DFT results

[AM05] Ni2In3 (space group P-3m1) (remark: doubtful: it includes the strain energy of another functional's geometry): formation energy = -0.2 eV/atom [observed: formation enthalpy = -104 kJ/mol (at 298 K)]
[GGA-PBE] HfSnO2 (space group P321) (remark: doubtful: it includes the strain energy of another functional's geometry): formation energy = -1.6 eV/atom
[PBE+U] Fe2Al2As2O9 (space group Pbam): formation energy = -2.2 eV/atom
[DFT-LDA] Ba2ZrTiO6 (space group P4/mmm), started as P4/mmm (remark: doubtful: it includes the strain energy of another functional's geometry): formation energy = -3.5 eV/atom